Simulation summary

Formula, Space group, Case, Theory, Average volume per atom [Å^3/atom], measured
NbTa2Mo5, I4/mmm, -, r2SCAN, 16.4, -
MoMnFeAl, P4mm, -, HSE06, 12.3, -
tetragonal Pd8Al, No. 139, -, GFN1-xTB (tight binding), 15.4, -
tetragonal zinc indium selenide (ZnIn2Se4), No. 111, -1% equibiaxial strain in (001), r2SCAN, 27.2, unstrained ZnIn2Se4 (I-4): volume 26.60 Å³/atom (diffraction)
MgVO3, Cmcm, -, SOGGA, 13.8, MgVO3 (Cmmm): volume 13.88 Å³/atom (diffraction)
orthorhombic ordered Al0.5Ga0.5Sb0.25As0.75, No. 25, -, LDA, 23.7, -
monoclinic ordered Cs1.5K0.5AuBi, No. 6, -, HSE06, 43.1, -
tetragonal Ag2CuPbTe4, No. 121, -, SevenNet-l3i5 (machine-learned potential), 33.0, -